Computed values

ZrTiPd2Sn2 (P-4m2)
functional: r²SCAN
volume: 20.6 Å3/atom

monoclinic AlGaN₂ (Pm, #6)
functional: MACE-MPA-0 (machine-learned potential)
volume: 9.1 Å3/atom

rock-salt zirconium monophosphide, at p = 5 GPa
functional: PET-OMAD-S (machine-learned potential)
volume: 17.3 Å3/atom
expt.: ZrP (Fm-3m) at ambient pressure: volume 18.30 Å³/atom (diffraction)

hexagonal InMn₂Sb (P-6m2, #187)
functional: PBEsol
volume: 18.0 Å3/atom

cubic AlMn₂Nb (Fm-3m, #225), biaxially strained by +0.5% in the (001) plane
functional: PBE
volume: 13.6 Å3/atom

Al5GaP6 (P31m)
functional: r2SCAN+D3(BJ)-ATM
volume: 20.3 Å3/atom

trigonal ScGe₂SbTe₅ (P3m1, #156)
functional: rev-vdW-DF2
volume: 29.2 Å3/atom

orthorhombic Nb₃ZrSi₂Ge₂ (Pmm2, #25), biaxially strained by -0.8% in the (001) plane
functional: PBEsol
volume: 16.4 Å3/atom

magnetite (triiron tetraoxide), uniaxial strain ε = -2% along [001]
functional: SevenNet-l3i5 (machine-learned potential)
volume: 11.1 Å3/atom
expt.: unstrained Fe3O4 (Fd-3m): volume 10.56 Å³/atom (diffraction)

monoclinic Pd₂PtWSi₄ (Pm, #6)
functional: PBE
volume: 15.1 Å3/atom

rhombohedral InBSb₂ (R3m, #160)
functional: PET-MAD-S 1.6 (machine-learned potential)
volume: 25.6 Å3/atom

hexagonal SnSSe (P6₃mc, #186)
functional: PBE+D3(BJ)
volume: 22.9 Å3/atom

rhombohedral LuYSe₂F₂ (R-3m, #166), biaxially strained by -1.6% in the (0001) plane
functional: PBEsol
volume: 19.6 Å3/atom

InAl2Sb2As (P3m1)
functional: TPSS
volume: 29.4 Å3/atom

ScBiSe2Te (R3m)
functional: LDA
volume: 26.8 Å3/atom

layered hexagonal aluminium nitride (P6₃/mmc, #194), biaxially strained by -0.75% in the (10-10) plane
functional: PBE
volume: 9.9 Å3/atom
expt.: unstrained AlN (P63mc): volume 10.43 Å³/atom (diffraction)

trigonal ZnCd₂MgS₄ (P3m1, #156), ordered P3m1 structure with 40% unlike-atom pairs
functional: MACE-MPA-0 (machine-learned potential)
volume: 23.9 Å3/atom

Cu (Fm-3m)
functional: PBE
volume: 11.8 Å3/atom
expt.: volume 11.81 Å³/atom (diffraction)

TaNbO5 (Pmm2), -2% uniaxial strain along [001]
functional: PBE
volume: 14.0 Å3/atom

cubic thallium lead triiodide (Pm-3m, #221)
functional: PET-MAD-S 1.6 (machine-learned potential)
volume: 49.1 Å3/atom
expt.: TlPbI3 (Cmcm): volume 40.81 Å³/atom (diffraction)

trigonal AlGa₄InSb₆ (P3m1, #156)
functional: PET-OMAD-S (machine-learned potential)
volume: 29.6 Å3/atom

MgLa2O4 (I4/mmm), +1.6% biaxial strain in the (001) plane
functional: r²SCAN
volume: 13.8 Å3/atom

tetragonal SnSi₄C₅ (I-4, #82)
functional: PBE
volume: 11.5 Å3/atom

tetragonal GaAgSeTe (P4/mmm, #123)
functional: r²SCAN
volume: 22.7 Å3/atom